TASK predicts that NaLiGeP2 in P2/m has a computed TASK lowest direct band gap minus fundamental band gap of 0.05 eV.
an optimally tuned hybrid (PBE-based) predicts that 10H-ZnS has a tuned short-range Fock exchange fraction α of 34.5 % and a WF spread Ω for the orbital used to tune the hybrid of 2.03 Å².
DFT-r2SCAN gives TiZr5Hf6Ba12O36 in P4/mmm a high-frequency dielectric constant of 4.51, a min. optical phonon freq. of -77 cm^-1 and an ω_max(Γ) with LO–TO splitting of 810 cm^-1.
DFT-r2SCAN gives the (01-12) surface plane of Rh3Ca2Sb in R-3m a work function φ of 3.7 eV.
DFT-r2SCAN predicts that the (013) surface of YMgAlB6 in Pmma has a γ_surf of 2.0 J/m^2.
r2SCAN+U predicts that post-perovskite Fe2O3 in Cmcm has a V/N of 10 Å3/atom. Experiment gives Fe2O3 (R-3c) a volume of 10.09 Å³/atom (diffraction).
Meep, on r2SCAN+U with the gap of HSE06 predicts that Ti2CrMg2O8 in P21/c has a wire grid polarizer contrast ratio at 193 nm of 36.5 dB and a TM transmittance of the wire-grid polarizer at 193 nm of 27 %.
DFT-HSE06 predicts that Li2Cu4TiWTe8 in I-4m2 has a V/N of 29 Å3/atom.
r2SCAN+rVV10 gives the (211) surface plane of HgCs2SiTe4 in I-42m a γ_surf of 0.3 J/m^2.
DFT-HSE06 predicts that ordered Cs0.875Na0.125Pb in Pa-3 has a computed lowest direct bandgap of 1.41 eV and a computed E_g (with SOC) of 1.12 eV.
HSE06+D3 gives GeSe2 in I41/acd a magnetic moment per atom of 0.0 μB per atom.
DFT-HSE06 predicts that SbIF2 in Pca21 has a computed band gap E_g of 3.6 eV.
DFT-r2SCAN predicts that IrRhSb6 in C2/m has a V/N of 25 Å3/atom.
phonons alone in r2SCAN, at 300 K gives In5CoTb in P4/mmm an electronic mean free path ℓ at room temperature calculated with r²SCAN of 15.1 nm.
strained cells' stresses (r2SCAN) predicts that rutile GeO2 has a longitudinal elastic constant supplied to AMSET of 450 GPa.
DFT-r2SCAN predicts that SnPd3O8 in Pm has a modulus of elasticity in shear of 76 GPa and a Young's modulus of 196 GPa.